DFT results

| formula | space group | system | theory | result | measured |
|---|---|---|---|---|---|
| Ge4Te3S | - | 2D sheet, +2.4% biaxial strain in its plane | MS2 | ionization energy 4.7 eV | - |
| shandite (Ni3Pb2S2) | - | +1.5% biaxial strain in the (0001) plane | SevenNet-l3i5 (machine-learned potential) | volume 18 Å³ per atom | unstrained Ni3Pb2S2 (R-3m): volume 17.51 Å³/atom (diffraction) |
| Ga4Al4N7As | Pm | -1.6% uniaxial strain along [100] | PBE+D3(BJ) | near-Fermi-level density of states (DOS, window half-width ≈ 0.4 eV) 0.051 states/eV per atom | - |
| α-zirconium | - | +3% biaxial strain in the (10-10) plane | PBEsol | volume 23 Å³ per atom | unstrained Zr (P63/mmc): volume 23.28 Å³/atom (diffraction) |